{"formula": "MgCu2SiSSe3", "sg": "Cm, #8", "case": "+1.6% biaxial strain in the (001) plane", "xc": "DFT (PBEsol)", "average volume per atom [Å^3/atom]": 20.9}
{"formula": "Pt6GeSi2", "sg": "Fmmm, #69", "xc": "DFT (PBEsol)", "average volume per atom [Å^3/atom]": 15.7}
{"formula": "YPd2Sb", "sg": "P63/mmc", "xc": "DFT (PBEsol)", "average volume per atom [Å^3/atom]": 19.6}
{"formula": "RuCo3Ag", "sg": "R3m, #160", "case": "at 2 GPa", "xc": "PET-OMat-S (machine-learned potential)", "average volume per atom [Å^3/atom]": 12.9}
{"formula": "L12 VRh3", "case": "-0.8% biaxial strain in the (001) plane", "xc": "PET-MAD-S 1.6 (machine-learned potential)", "average volume per atom [Å^3/atom]": 13.3, "experiment": "unstrained VRh3 (Pm-3m): volume 13.55 Å³/atom (diffraction)"}
{"formula": "Ag2MnSeO6", "sg": "R3, #146", "xc": "DFT (PBEsol)", "average volume per atom [Å^3/atom]": 11.7}
{"formula": "V2PdCu", "sg": "P4/mmm, #123", "xc": "r2SCAN+SOC", "average volume per atom [Å^3/atom]": 13.1}
{"formula": "Cd3Zn2Se4Te", "sg": "R3m", "xc": "HISS+SOC", "average volume per atom [Å^3/atom]": 27.3}
{"formula": "cadmium cyanamide (CdCN2)", "sg": "P63/mmc, #194", "xc": "r2SCAN meta-GGA", "average volume per atom [Å^3/atom]": 13.3, "experiment": "CdCN2 (R-3m): volume 13.10 Å³/atom (diffraction)"}
{"formula": "Ti6Nb3FeRu2", "sg": "Cmmm, #65", "case": "-1.5% uniaxial strain along [100]", "xc": "r2SCAN meta-GGA", "average volume per atom [Å^3/atom]": 15.7}
{"formula": "Al2SnN", "sg": "P63/mmc, #194", "xc": "SG4", "average volume per atom [Å^3/atom]": 15.0}
{"formula": "Pb2Mg2SeTe3", "sg": "P-4m2, #115", "xc": "LAK", "average volume per atom [Å^3/atom]": 39.1}
{"formula": "ScTe", "sg": "P63/mmc", "xc": "LAK", "average volume per atom [Å^3/atom]": 26.4, "experiment": "volume 24.71 Å³/atom (293 K, diffraction)"}
{"formula": "ZrTaSTe3", "sg": "P3m1, #156", "case": "-3% biaxial strain in the (0001) plane", "xc": "r2SCAN+D3(BJ)", "average volume per atom [Å^3/atom]": 25.6}
{"formula": "AuAgIn2", "sg": "P3m1, #156", "xc": "r2SCAN meta-GGA", "average volume per atom [Å^3/atom]": 21.6}
{"formula": "Mg3Y4Ag", "sg": "P4/mmm, #123", "case": "-1% biaxial strain in the (110) plane", "xc": "PET-OMat-S (machine-learned potential)", "average volume per atom [Å^3/atom]": 26.1}